Experiment gives InSe (R3m) a work function of 4.5 eV ((001) face, XPS secondary-electron cutoff). When a (001)-oriented surface of NaCl-type InSe (14.5 Å film) is calculated with TASK, the work function is 3.98 eV.
When a (100)-oriented surface of Au2In (space group Cmc2_1) (6.6 Å film) is calculated with hybrid DFT (HSE06) (remark: doubtful: the cells may differ in a second way, such as a distortion that only some of them made, so their differences needn't come from the stated change), the work function is 4.44 eV.
We ran DFT (PBEsol) on a (11-20)-oriented surface of Fe3Co2Ni (space group P3m1) (3.7 Å film) (remark: not the ground state) and found that its work function is 4.33 eV.
When the (11-20) surface of MnCuGa (space group P-6m2) (4.1 Å film) is calculated with DFT (r2SCAN), the work function is 4.59 eV.
We ran DFT (PBEsol) on a (11-20)-oriented surface of MnFePdNi (space group P3m1) (5.1 Å film) and found that its work function is 4.27 eV.
We ran HISS on a (110)-oriented surface of V3Au2 (space group I4/mmm) (4.3 Å film) and found that its work function is 4.34 eV.
When a (100)-oriented surface of Ti2Si (space group I4/mcm) (12.2 Å film) is calculated with hybrid DFT (HSE06), the work function is 2.79 eV.
We ran r²SCAN+D3(BJ)-ATM on the (100) surface of Pd2PtSn2 (space group Cmc21) (4.3 Å film) and found that its work function is 4.58 eV.
We ran mBEEF on a (10-10)-oriented surface of Y3AuAl3Si2 (space group P-62m) (6.0 Å film) (remark: doubtful) and found that its work function is 3.07 eV.
When a (100)-oriented surface of Pd2TeSe2S (space group P2_1) (12.2 Å film) is calculated with DFT (r2SCAN), the work function is 4.45 eV.
We ran HSE06+D3(BJ) on a 2D sheet of Hf2PSe2 (space group R-3m) (3 layers) (remark: doubtful) and found that its work function is 5.18 eV.
When a (11-20)-oriented surface of SrIrZn2 (space group R-3m) (8.6 Å film) is calculated with DFT (PBEsol), the work function is 3.82 eV.